First-principles data

cubic Ga1 Mg1 Ni1 Ru1 (F-43m) / rVV10 / average DOS within approximately ±0.2 eV of the Fermi level: 0.438 states/eV per atom / mean Fermi velocity ⟨v<sub>F</sub>⟩: 5.167 10⁵ m/s / G<sub>Hill</sub>: 68.97 GPa / modulus of elasticity (Hill average): 177.9 GPa / C11: 207.9 GPa / C12: 107.6 GPa
tetragonal Ag1 Pt1 (P4/mmm), superlattice, 3/3 stacking / DFT (r2SCAN) / bulk resistivity at room temperature: 17.1 uOhm cm
α-PbO2-type SnO2 (Pbcn), +0.8% biaxial strain in the (001) plane / HSE12 / calculated lowest direct bandgap: 3.571 eV; vs measured: SnO2 (Pbcn): band gap = 3.74 eV (film, optical transmission)
cubic Ga1 Li3 (Fm-3m) / MVS / calculated band gap: 0.00 eV